{"compound": "L12 TiCo3", "space_group": "Pm-3m", "method": "WC", "calculated electronic band gap [eV]": 0.0}
{"compound": "C14H18Br2At2N2", "space_group": "P-1", "system": "-1.5% strain applied along the [100] axis", "method": "GAM", "calculated electronic band gap [eV]": 2.3}
{"compound": "Sc5SiTe4", "space_group": "I4/m", "system": "+4.5% biaxial strain in the (001) plane, other dimensions held", "method": "HSE06 hybrid DFT", "calculated electronic band gap [eV]": 0.0}
{"compound": "Sr3PtAl2InSn2", "space_group": "Amm2", "method": "DFT (PBEsol)", "calculated electronic band gap [eV]": 0.0}
{"compound": "Ca3SiO", "space_group": "Pnma", "method": "evGW0@r2SCAN", "calculated electronic band gap [eV]": 0.9, "experimental value": "band gap 0.87 eV (powder, diffuse reflectance)"}
{"compound": "MgHg5SeTe5", "space_group": "P3m1", "system": "-2.25% strain applied along the [1-100] axis", "method": "LAK", "calculated electronic band gap [eV]": 0.0}
{"compound": "BaRh3Sn2", "space_group": "P6/mmm", "system": "-3% (11-20) biaxial strain, out-of-plane dimension fixed", "method": "r2SCAN+SOC", "calculated electronic band gap [eV]": 0.0}
{"compound": "C2N2S3", "space_group": "Pnma", "system": "P = 2 GPa", "method": "HSE12s", "calculated electronic band gap [eV]": 3.6}
{"compound": "CaPbMo2O8", "space_group": "I-4", "method": "HSE06 hybrid DFT", "calculated electronic band gap [eV]": 4.1}
{"compound": "C20H20AsF6O4S12", "space_group": "P-1", "system": "P = 2 GPa", "method": "HSE06+D3(BJ)", "calculated electronic band gap [eV]": 0.0}
{"compound": "CuSeF", "space_group": "C2/m", "method": "HSE12s", "calculated electronic band gap [eV]": 0.0}
{"compound": "PbCu2SiTe4", "space_group": "I222", "method": "rev-vdW-DF2", "remark": "doubtful: the gap is so narrow that the bands may be crossed or inverted", "calculated electronic band gap [eV]": 0.1}
{"compound": "Mg3Pb4S3Se4", "space_group": "R3m", "system": "+1.12% [11-20]/[0001] shear strain", "method": "HSE06 hybrid DFT", "calculated electronic band gap [eV]": 0.7}
{"compound": "Ba2PbTe3", "space_group": "P-3m1", "system": "-1% biaxial strain parallel to (0001)", "method": "PBE0-1/3", "calculated electronic band gap [eV]": 3.4}
{"compound": "TbMnSb2", "space_group": "P4/nmm", "system": "+2.4% (001) biaxial strain, out-of-plane dimension fixed", "method": "DFT (PBEsol)", "calculated electronic band gap [eV]": 0.0}
{"compound": "Sr2TiPtO6", "space_group": "I4/m", "method": "r2SCANh", "calculated electronic band gap [eV]": 2.1}
{"compound": "Ba3Sc4O9", "space_group": "R-3", "system": "-3% biaxial strain parallel to (0001)", "method": "PBEsol0", "calculated electronic band gap [eV]": 5.7}
{"compound": "SrLi2SiTe4", "space_group": "I222", "method": "HSE06 hybrid DFT", "calculated electronic band gap [eV]": 1.3}
{"compound": "C13H6F4O4Se", "space_group": "P2_12_12_1", "method": "HSE06+D3(BJ)", "calculated electronic band gap [eV]": 3.6}
{"compound": "C12H24N2S2", "space_group": "P-1", "system": "P = 1.5 GPa", "method": "GW (G0W0@r2SCAN)", "calculated electronic band gap [eV]": 4.3}
{"compound": "RbAgF6", "space_group": "R-3", "method": "r2SCAN0", "calculated electronic band gap [eV]": 4.8}
{"compound": "CaAsP2", "space_group": "P-1", "method": "GLLB-SC", "calculated electronic band gap [eV]": 1.1}
{"compound": "NaZrPO5", "space_group": "C2/c", "method": "mBJ", "calculated electronic band gap [eV]": 5.3}
{"compound": "GaAl2As3", "space_group": "P3m1", "method": "TPSSh", "calculated electronic band gap [eV]": 1.9}
{"compound": "Mg2PbHg4Te7", "space_group": "R3m", "method": "HSE06 hybrid DFT", "calculated electronic band gap [eV]": 0.7}
{"compound": "Ni2Cu4SnSb7", "space_group": "Pm", "method": "WC", "calculated electronic band gap [eV]": 0.0}
{"compound": "BaBiSe2F", "space_group": "P4/nmm", "system": "uniaxial strain ∥ [110]: +1.5%, transverse dimensions constant", "method": "HSE06 hybrid DFT", "calculated electronic band gap [eV]": 1.1}
{"compound": "TaW2Ru", "space_group": "Fm-3m", "method": "WC", "calculated electronic band gap [eV]": 0.0}
{"compound": "CuHg2AlTe4", "space_group": "Pmn21", "method": "evGW@r2SCAN", "calculated electronic band gap [eV]": 0.6}
{"compound": "PbGe14Si", "space_group": "P3m1", "system": "P = 1 GPa", "method": "GFN1-xTB (tight binding)", "calculated electronic band gap [eV]": 0.0}
{"compound": "Mg3Zn2CdS3Se3", "space_group": "Cm", "method": "HSE06 hybrid DFT", "calculated electronic band gap [eV]": 2.8}
{"compound": "Ga4Al2P3As3", "space_group": "Pm", "system": "+3.6% strain applied along the [100] axis", "method": "HSE06@PBE", "calculated electronic band gap [eV]": 1.7}